Calculated properties

Within r2SCAN, NiSn<sub>2</sub> (Fm-3m) is found to have a crystal density of 8.167 g/cm3, an average nearest-neighbour interatomic distance of 2.694 angstrom, an a of 6.222 angstrom and a mean distance d<sub>avg</sub> of the 8 nearest atoms from the Ni site of 2.694 angstrom.
Within PBEsol, beta-Ga<sub>2</sub>O<sub>3</sub> (-4.5% isotropic strain within the (001) plane) (remark: without LO-TO splitting) is found to have a highest-frequency Γ mode without LO–TO splitting of 746 cm^-1. In experiments on unstrained Ga2O3 (β, C2/m), the highest zone-centre phonon is 772 cm⁻¹ (298 K, Ag(10), highest Raman-active mode).
Within PET-OMat-S (machine-learned potential), Ge<sub>2</sub>Si<sub>3</sub> (P6<sub>3</sub>/mmc) is found to have a formation enthalpy of 0.38 eV/atom.
HfPt (P4/nmm) was studied in MACE-MPA-0 (machine-learned potential), where its cell volume per atom equals 18.7 Å3/atom. In the lab, HfPt (Pm-3m) shows a volume of 16.85 Å³/atom (diffraction).
Within PBEsol, RbAgCl2 (P4/nmm) is found to have a formation enthalpy of -1.21 eV/atom.
Within MACE-MPA-0 (machine-learned potential), CGe<sub>4</sub>Si (P3m1) is found to have a Hill shear modulus of 29.83 GPa, an E<sub>VRH</sub> of 79.72 GPa, an elastic tensor component C<sub>11</sub> of 117.4 GPa, an elastic tensor component C<sub>12</sub> of 60.86 GPa, an elastic tensor component C<sub>13</sub> of 55.80 GPa and an elastic tensor component C<sub>33</sub> of 154.1 GPa.
Within Stillinger-Weber (force field), Cd<sub>3</sub>HgS<sub>2</sub>Te<sub>2</sub> (P3m1) (P = 6 GPa) is found to have a lowest optical phonon frequency at Γ (imaginary shown as negative) of 37.10 cm^-1.
MgGeN2 (I-42d) (-1.2% biaxial strain in the (110) plane) was studied in PBEsol on HSE06 bands + SOC (remark: doubtful), where its Tr(μ<sub>h</sub>)/3 at T = 300 K equals 61.40 cm2/V·s and its average hole drift mobility in the plane of strain at 300 K equals 67.13 cm2/V·s.
Within PBEsol, AuSnSb<sub>2</sub> (Cmmm) is found to have a cell volume per atom of 25.2 Å3/atom.
Within AM05, YLu<sub>3</sub>Zr<sub>2</sub>P<sub>6</sub> (Amm2) is found to have a near-Fermi-level density of states (DOS, window half-width ≈ 0.4 eV) of 0.272 states/eV per atom.
ZrMo3CN3 (P3m1) was studied in r2SCAN, where its cell volume per atom equals 10.6 Å3/atom.
wurtzite SiGe (P63mc) (+1.2% shear strain between [11-20] and [0001]) was studied in RS-DDH, where its calculated direct band gap equals 0.905 eV.
Within HSE06, Al<sub>3</sub>PAsSb (Cm) (shear strain of +4.5% between the [010] and [001] directions) (remark: without LO-TO splitting) is found to have a highest-frequency Γ mode without LO–TO splitting of 424 cm^-1.
Within PBEsol, LaCu<sub>2</sub>P<sub>2</sub> (I4/mmm) is found to have a formation enthalpy of -0.80 eV/atom.
Within PBEsol, RbCaCO<sub>3</sub>F (P-6m2) (lattice fixed to that of RbSrCO<sub>3</sub>F) is found to have a lowest optical phonon frequency at Γ (imaginary shown as negative) of -107.3 cm^-1, a relative permittivity ε<sub>r</sub> (electronic contribution, averaged over directions) of 2.432, an isotropically averaged refractive index n(λ → ∞) of 1.560 and a birefringence (n<sub>e</sub> − n<sub>o</sub>) of -0.126.
Ga<sub>4</sub>AlN<sub>2</sub>As<sub>3</sub> (R3m) (biaxially strained by +1% in the (0001) plane, cell otherwise fixed) was studied in r2SCAN (remark: without LO-TO splitting), where its highest-frequency Γ mode without LO–TO splitting equals 685 cm^-1.